First-principles data

- Mg2SnSiN4 in I-4: PET-MAD-S 1.6 (machine-learned potential) compression modulus 150 GPa
- Sb2SSeTe, neutral point defect V_Te (3-fold site) in a sheet, 20-atom cell, from the pure elements: revPBE (remark: doubtful: it includes the strain energy of another functional's geometry) formation energy E_f 0.98 eV
- LiPdGa2 in Fm-3m, point defect Ge_Ga, 1 in 16: DFT (PBE) substitution energy 0.42 eV
- IrNiSi2 in Pmn2_1, neutral point defect H_i, 32-atom cell, from the pure elements: DFT (PBE) formation energy E_f 0.72 eV
- CuCrO2 in C2/m: HSE06 hybrid DFT computed largest gap near EF 3.191 eV, computed HOMO-LUMO energy gap ΔEHL 3.191 eV, maximum local spin moment 2.873 Bohr magnetons [measured: CuCrO2 (R-3m): band gap = 3.2 eV, ordered moment = 2.8 μB (for Cr, give or take 0.2, the largest moment of an elliptical helix, at 5 K, by neutron diffraction, on a single crystal)]
- WMoSe2Te2 in P3m1, neutral point defect V_Mo, 24-atom cell: DFT-LDA computed HOMO-LUMO energy gap ΔEHL 0.000 eV
- TaMoN2 in P-6: DFT (PBE) (remark: doubtful: the average over energy may be far from the value at the Fermi level itself, and can even change the other way) electronic density of states near the Fermi level (within about 0.4 eV) 0.457 states/eV per atom
- BST 50/50 in Amm2, point defect N_O (site 1 of 4), 1 in 18: DFT (PBE) total spin moment per cell 1 Bohr magnetons, maximum local spin moment 0.804 Bohr magnetons
- CuSn4 in Ccce, (110) facet, 8.5 Å film: DFT (PBE) mean nearest-neighbour distance 2.704 Å, film thickness measured between the outermost atomic centers 7.214 Å, shortest interatomic distance d_min 2.673 Å
- SnPtSe4, neutral point defect V_Sn in a sheet, under -2% of biaxial strain in its plane, 36-atom cell, from the pure elements: MACE-MPA-0 (machine-learned potential) formation energy E_f 2.71 eV
- PdNiGe2 in Pmn2_1: DFT (PBE) (remark: doubtful: it includes the strain energy of another functional's geometry) heat of formation -0.33 eV/atom
- TiSSe in P3m1, point defect Sb_Se (site 2 of 3), 16.7% Sb: PBE+D3(BJ) electronic density of states near the Fermi level (within about 0.4 eV) 0.334 states/eV per atom
- sodium lanthanum oxide in I4_1/amd: DFT (PBE) atomic volume 16.7 Å³ per atom
- α-Zr in P63/mmc, neutral Zr interstitial, 36-atom cell, from the pure elements: DFT (PBE) (remark: doubtful: it includes the strain energy of another functional's geometry) formation energy E_f 4.18 eV
- TaNbCo6 in P4/mmm, point defect Ti_Ta, 1 in 4: MACE-MPA-0 (machine-learned potential) substitution energy -0.11 eV
- monoclinic CDP in P2_1/m, point defect Ge_P, 1 in 4: DFT (PBE) (remark: doubtful) substitution energy 4.30 eV
- Al3GaSb3Bi in Pmm2: PET-MAD-S 1.6 (machine-learned potential) Voigt–Reuss–Hill shear modulus 26.42 GPa, polycrystalline Young's modulus (Hill) 67.09 GPa, highest Γ-point phonon frequency of the simulation cell 322.0 cm⁻¹, excess enthalpy over a mechanical mixture of Pmm2 Ga4Sb3Bi and Pmm2 Al4Sb3Bi 7.434 meV/atom, ν_VRH 0.270, isotropic aggregate VP 4.092 km s⁻¹
- CuZnSe2 in R3m: RPBE electronic density of states near the Fermi level (within about 0.4 eV) 0.526 states/eV per atom
- InGaN2 in P-4m2, neutral point defect In_Ga, 32-atom cell, from the pure elements: MACE-MPA-0 (machine-learned potential) formation energy E_f 1.11 eV
- TiZrC2 in P4/mmm, (110) facet, 6.8 Å film: PW91 (remark: doubtful: it includes the strain energy of another functional's geometry) surface energy σ 1.59 J/m²
- SnGeSe4 in P2/m: PBE+D3(BJ) cell parameter a 5.930 Å, lattice constant b 3.721 Å, c lattice constant 6.465 Å, theoretical density 5.904 g/cm³, mean nearest-neighbour distance 2.619 Å, ∠(a, c) of the conventional cell 90.04 degrees
- magnesia, slab model of the (110) surface, about 7 Å thick, with Zn for the outermost Mg: RPBE electron affinity (EA) 4.49 eV
- HfTiSi2, slab model of the (100) surface, about 7 Å thick (on the ordered crystal's own axes), with Ta for the outermost Ti: r2SCAN+rVV10 electronic density of states near the Fermi level (within about 0.2 eV) 0.566 states/eV per atom
- PtPd3Ge2Si2 in Pm: DFT (PBEsol) heat of formation -0.57 eV/atom
- TlIn in R-3m, (11-20) surface, 5.2 Å film: DFT (PBE) WF 3.86 eV
- In4P3As in R3m, point defect Cd_In (site 4 of 4), 1 in 16: DFT (PBE) computed HOMO-LUMO energy gap ΔEHL 0.000 eV, computed largest gap near EF 0.440 eV
- YGa3Sc6N10 in Pm: DFT (PBEsol) effective mass of electrons 0.41 m_e
- BiSi2NbO8 in I-4m2, (100) surface, 10.3 Å film: MACE-MPA-0 (machine-learned potential) surface energy σ 0.40 J/m²
- orthorhombic NiGe in Pnma, As substituting for Ge, 1 in 16: DFT (PBE) substitution energy 0.09 eV
- InAl2As3 in I-4m2, (100) facet, 6.2 Å film: HSE06@PBE computed minimum direct band gap 1.282 eV
- Cs3TlSn2Cl12 in P-4m2: DFT (PBEsol) mean high-frequency relative permittivity 3.204, isotropically averaged refractive index n(λ → ∞) 1.790
- GeSi4 in Imma, point defect Bi_Ge, 1 in 6: DFT (PBE) cell parameter a 3.926 Å, lattice constant b 3.925 Å, c lattice constant 27.80 Å, mean distance between the dopant and its 4 nearest neighbours 2.669 Å, relative change in volume per atom 1.989 %